Simulation summary

According to GW (G₀W₀@PBE), Ba2SnTiO6 in Amm2 has a calculated band gap of 3.8 eV.
According to GW (G₀W₀@PBE), YLuO3 in P3m1 (+2.4% uniaxial strain along [0001], other dimensions held) (remark: doubtful: the result may have an error that comes from the set-up or the analysis) has a calculated band gap of 4.4 eV.
According to DFT-PBEsol, La<sub>2</sub>YLuO<sub>6</sub> (lanthanum yttrium lutetium oxide) in P3m1 (P3m1 ordering, 10% unlike pairs) has a calculated band gap of 3.5 eV.
At the DFT-PBE level, intermetallic Ag<sub>2</sub>InSn in P-6m2 (under uniaxial strain of -0.75% in the [0001] direction) shows a calculated band gap of 0.0 eV.
At the GW (G₀W₀@PBE) level, AlN (aluminum nitride) (under uniaxial strain of -4.5% in the [11-20] direction) shows a calculated band gap of 5.8 eV. Measurements on unstrained AlN (adamantine, P63mc) find a band gap of 6.2 eV (300 K).
According to PBEsol+D3(BJ), SrCaAsCl in Pmmm has a calculated band gap of 0.0 eV.
According to GW (G₀W₀@PBE), ordered Cd<sub>0.5</sub>Mg<sub>0.5</sub>F<sub>2</sub> in Cmmm has a calculated band gap of 7.6 eV.
According to DFT (LDA), ordered GaTe<sub>0.5</sub>Se<sub>0.5</sub> in P-6m2 (P-6m2 ordering, 35% unlike pairs) has a calculated band gap of 0.0 eV. As measured, GaTe0.5Se0.5 (alloy, monoclinic, C2/m) has a band gap of 1.8 eV (nanostructure, photoluminescence).
At the HSE06@PBE level, SrI<sub>2</sub> (strontium iodide) in Fm-3m (+3% biaxial strain in (001), no Poisson relaxation) shows a calculated band gap of 4.0 eV.
At the DFT-PBE level, CsPbI<sub>3</sub> (cesium lead iodide) in I4/mcm shows a calculated band gap of 1.4 eV.
At the hybrid DFT (HSE06) level, MnSnCl<sub>6</sub> (manganese tin chloride) in R3 ((0001) in-plane biaxial strain of +1%) shows a calculated band gap of 3.2 eV.
According to PW91, ordered Ga<sub>1.5</sub>Al<sub>0.5</sub>O<sub>3</sub> in R3 has a calculated band gap of 3.1 eV. In the lab, Ga1.5Al0.5O3 (alloy, monoclinic beta, C2/m) shows a band gap of 5.15 eV (film, XPS energy loss onset).
According to DFT-PBEsol, spinel Y<sub>2</sub>CdS<sub>4</sub> in Fd-3m (1 GPa) has a calculated band gap of 1.0 eV.
According to hybrid DFT (HSE06), NaSrIn3P4 in P-43m (+3% biaxial strain in the (001) plane) has a calculated band gap of 0.7 eV.
According to HSE06@PBE, pyrochlore Cd<sub>2</sub>Ta<sub>2</sub>O<sub>7</sub> (shear strain of +4.5% between the [001] and [110] directions) has a calculated band gap of 3.6 eV. As measured, unstrained Cd2Ta2O7 (Fd-3m) has a band gap of 3.35 eV.
According to DFT-PBE, rock-salt LiCl in Fm-3m ((110) in-plane biaxial strain of +4.5%) has a calculated band gap of 6.0 eV. In the lab, unstrained LiCl (Fm-3m) shows a band gap of 9.4 eV.
At the DFT (LDA) level, ordered Cs<sub>0.5</sub>Na<sub>0.5</sub>Cl in R-3m ((0001) in-plane biaxial strain of +1.5%) shows a calculated band gap of 4.5 eV.
At the GW (G₀W₀@PBE) level, CsNbF6 in R-3 (-1.5% uniaxial strain along [0001]) shows a calculated band gap of 9.6 eV.
According to hybrid DFT (HSE06), a 2D form of CuS (copper sulfide) (in the unit cell of FeS) has a calculated band gap of 0.0 eV.
According to PW91, ordered Ta<sub>0.25</sub>Nb<sub>0.75</sub>P in C2 (+3% biaxial strain in (001), no Poisson relaxation) has a calculated band gap of 0.0 eV.
At the DFT (LDA) level, ordered Cd<sub>0.8</sub>Hg<sub>0.2</sub>Se in P3m1 ((0001) in-plane biaxial strain of +1.2%) shows a calculated band gap of 0.0 eV.
At the HSE06@PBE level, In<sub>2</sub>O<sub>3</sub> (indium oxide) in R3m shows a calculated band gap of 1.8 eV. As measured, In2O3 (cubic bixbyite, Ia-3) has an optical gap of 3.75 eV.
At the DFT (LDA) level, intermetallic TaRu<sub>3</sub> in Pm-3m (under uniaxial strain of +0.5% in the [110] direction) shows a calculated band gap of 0.0 eV.
At the GLLB-SC level, a 2D form of Ge1 Sb2 Se2 Te2 (isotropic in-plane strain of +2.4%) shows a calculated band gap of 0.6 eV.
According to DFT-PBEsol, Y<sub>2</sub>Sc<sub>2</sub>GaN<sub>5</sub> (yttrium scandium gallium nitride) in R3m ((0001) in-plane biaxial strain of -1%) has a calculated band gap of 0.3 eV.
According to revPBE, C6 Si5 Sn1 in P3m1 has a calculated band gap of 0.9 eV.
At the PBE0 level, NaLiNb<sub>2</sub>O<sub>6</sub> (sodium lithium niobium oxide) in R3 shows a calculated band gap of 5.3 eV.
According to DFT (LDA), open-framework Si (Si24) in Cmcm has a calculated band gap of 0.4 eV. When Si (Cmcm) is measured, the band gap is 1.29 eV (powder, optical absorption edge).
According to PBE+U, Hg2 S7 Se1 Zn6 in P3m1 ((11-20) in-plane biaxial strain of -1%) has a calculated band gap of 0.9 eV.
At the B3LYP level, Cd2 Mg3 Se2 Te3 in Cm shows a calculated band gap of 2.5 eV.
At the DFT-PBEsol level, InGaN2 in P-4m2 (+3% uniaxial strain along [110]) shows a calculated band gap of 0.2 eV. In the lab, In0.5Ga0.5N (alloy, wurtzite, P63mc) shows a band gap of 1.75 eV (film, 295 K, optical absorption).
At the rev-vdW-DF2 level, Ag2CuSn in Pm (-0.8% uniaxial strain along [010]) shows a calculated band gap of 0.0 eV.